Computed values

Compound, Symmetry, Method, Result, expt.
PrFe2Si2, I4/mmm, r²SCAN, V/N 16.8 Å³/atom, volume 16.21 Å³/atom (diffraction)
Ba-Pd-Bi compound Ba2PdBi5, "I4mm, No. 107", r2SCAN+rVV10, Vzz(Ba) 3.84 ×10²¹ V/m²; ηQ(Ba) 0.06; magnitude of the Ba quadrupole coupling constant 21.9 MHz; maximum barium nuclear quadrupole resonance (NQR) frequency 11.0 MHz; Vzz(Pd) 2.16 ×10²¹ V/m²; ηQ(Pd) 0.00, -
yttrium nickel silicide Y2Ni2Si3, "Cmcm, No. 63", r²SCAN, Si–Si nearest-neighbor distance 2.37 Å; Ni–Si nearest-neighbor distance 2.39 Å; Y–Ni nearest-neighbor distance 2.83 Å; Y–Si nearest-neighbor distance 2.87 Å, -
Y-Rh-Zn compound YRhZn, "Cmcm, No. 63", r²SCAN, ħω_p 4.14 eV; rms Fermi velocity ⟨v_F²⟩^(1/2) 4.95 ×10⁵ m/s; product of resistivity and mean free path 15.3 ×10⁻¹⁶ Ω m²; lowest free-carrier plasma energy 3.31 eV; ħω_p (max) 4.61 eV; figure of merit ρλ along the optimal transport axis 12.8 ×10⁻¹⁶ Ω m², -
C32H24N2O2, P-1, r2SCAN+rVV10, average Bader charge of C 0.10 e; average Bader charge of H 0.07 e; average Bader charge of O -1.23 e; average Bader charge of N -1.24 e, -
palladium zirconium telluride PdZrTe3, "P21/m, No. 11", r2SCAN+rVV10, L* 71; a* value -3; color parameter b* 3; metric chroma C*ab 4, -
YCsAs2S7, "C2, No. 5", r2SCAN+rVV10, enthalpy of formation -0.85 eV/atom, -
rubidium cerium niobium oxide Rb2CeNb2O7, "Cmcm, No. 63", HSE06, calculated band gap 0.00 eV, -
Ca-Mg-Zn compound Ca2MgZn, "P4/mmm, No. 123", r²SCAN, enthalpy of formation -0.12 eV/atom, -
calcium iron germanide Ca2FeGe2, "C2/m, No. 12", r²SCAN, V/N 21.6 Å³/atom, -
lithium barium silver phosphide LiBa2AgP2, "P-6m2, No. 187", r2SCAN+rVV10, energy spacing of the two uppermost valence bands 0.00 eV, -
potassium scandium neptunium oxide K2Sc2NpO6, "C2/m, No. 12", r²SCAN, conduction-band effective mass along b 3.3 mₑ; effective electron mass at 3° to the a direction 5.5 mₑ; electron effective mass at 3° from the normal to the ab plane 37 mₑ, -